Compound & Symmetry & Case & Method & Result & experiment \\
\hline
Mn6TmGe6 & P6/mmm & - & r2SCAN & density 8.28 g/cm³; energy above competing phases 10 meV/atom; states at Fermi level 0.24 per eV per atom & - \\
ZnTi2N MAX phase & - & compare: structure & LDA & volume in LDA 12.39 Å³ per atom; formation energy in LDA -1.248 eV per atom & - \\
VLiK2O4 & C2/m & - & r2SCAN & volume 15.0 Å³/atom & volume = 15.24 Å³/atom (diffraction) \\
PbLi3 & Fm-3m & - & r2SCAN & formation energy -0.39 eV/atom & - \\
perovskite CaCsF3 & - & - & r²SCAN+rVV10 & volume 18.1 Å³/atom & - \\
GaBiO3 & Cm & - & r2SCAN & formation energy -1.67 eV/atom & - \\
AuKS & Cmcm & - & HSEsol & computed band gap 2.89 eV & - \\
TiO2 & I4/mmm & - & r2SCAN & volume 25.0 Å³/atom & TiO2 (P42/mnm): volume = 10.38 Å³/atom (diffraction) \\
Co3Zr3Ge3H2 & P-62m & - & r2SCAN & formation energy -0.57 eV/atom & - \\
LiFe2F6 & C2 & element: Li & r²SCAN+U & computed band gap with all the Li removed 3.97 eV & - \\
Tc3Cr3La5O18 & P3 & - & r2SCAN & density 6.61 g/cm³; energy above competing phases 31 meV/atom; cohesive energy 6.26 eV/atom & - \\
Cu2O4Se & C2/m & - & r²SCAN+rVV10 & computed least direct gap 0.86 eV & Cu2O4Se (P213): optical gap = 2.5 eV (roughly, the onset of charge-transfer excitations, at 15 K, by spectroscopic ellipsometry, on a single crystal) \\
AuRb & Cmcm & - & PBE & computed least direct gap 0.19 eV & - \\
KSb2Se4 & P-1 & - & r²SCAN+rVV10 & magnetic moment 0.00 μB/atom & - \\
ordered Cs0.5K0.5CaF3 & R32 & - & r²SCAN0 & volume 17.5 Å³/atom & - \\
FeLiF3 & Fddd & - & r²SCAN+U & density 3.38 g/cm³; energy above competing phases 51 meV/atom & - \\